compound & symmetry & system & theory & mean atomic volume [Å3/atom] & expt. \\
\hline
ordered CuIn0.5Ga0.5O2 & #58 & - & LDA & 11.9 & - \\
ordered Cd0.5Hg0.5S0.75Se0.25 & #25 & - & PET-MAD-S 1.6 (machine-learned potential) & 26.6 & - \\
IrSnTe & P21/c & -1.5% biaxial strain in the (001) plane & r²SCAN & 22.2 & - \\
Mo2Ru3Ag3 & #38 & - & r²SCAN & 15.4 & - \\
SrGe & #11 & - & HSE06 & 28.9 & SrGe (Cmcm): volume 28.46 Å³/atom (diffraction) \\
KGaSnS4 & #82 & - & HSE06 & 28.9 & - \\
tetragonal SnTiO3 & #99 & - & HSE06 & 13.4 & - \\
Cu2ScAlO4 & #166 & 2/2 SL & PET-MAD-S 1.6 (machine-learned potential) & 11.3 & - \\
BaAgSn & #5 & - & PBEsol & 28.6 & - \\
Ti3MoCu2 & P-3m1 & - & PET-OMat-S (machine-learned potential) & 14.9 & - \\
CsPbCl3 & #140 & - & PET-OMAD-S (machine-learned potential) & 34.4 & CsPbCl3 (Pm-3m): volume 35.22 Å³/atom (diffraction) \\
YAgGe & #186 & - & PET-OMAD-S (machine-learned potential) & 20.3 & - \\
wurtzite AlP & #186 & - & r²SCAN & 20.6 & - \\
PdNiGe2 & Pmc21 & - & HSE06 & 14.6 & - \\
LiCu3TiTe4 & #215 & - & WC & 24.3 & - \\
WCuAl2 & P4/mmm & - & OFR2 & 13.8 & - \\
LiAlSnPbO6 & #146 & - & SevenNet-l3i5 (machine-learned potential) & 11.5 & - \\
ordered InP0.2Sb0.8 & #160 & +3% (0001) biaxial strain & BLYP & 38.9 & - \\
SnGe & P63mc & - & GFN1-xTB (tight binding) & 28.3 & - \\
Ru2Rh & #139 & - & r2SCAN+SOC & 13.6 & - \\
Ti4IrPt & #123 & - & r²SCAN & 15.5 & - \\
ordered CsLiCdTe1.5Se0.5 & #5 & - & PET-OMat-S (machine-learned potential) & 34.0 & - \\
AgInSn & I4mm & - & BEEF-vdW & 24.7 & - \\
Ta3Mo2 & #139 & - & mBEEF & 16.4 & - \\
Sr3Ca3Pt3Ag2Au & C2 & -1.2% biaxial strain in the (100) plane & PET-OMat-S (machine-learned potential) & 26.5 & - \\
CuPt-ordered GaAs0.5Sb0.5 & #160 & +3% (0001) biaxial strain & PBEsol & 26.8 & - \\
Ti3B2 & #127 & - & LDA & 11.2 & - \\
HfNb4 & Fmmm & - & r²SCAN & 18.8 & - \\
Bi2O2S & Pnnm & - & PBEsol & 17.4 & - \\
InGaBAlP4 & #6 & under uniaxial strain of -3.6% in the [001] direction & r²SCAN & 19.0 & - \\
CdIn2Te4 & #87 & - & PBEsol & 34.0 & CdIn2Te4 (I-4): volume 34.10 Å³/atom (diffraction) \\
thortveitite (Sc2Si2O7) & - & - & LDA & 11.2 & volume 11.47 Å³/atom (diffraction) \\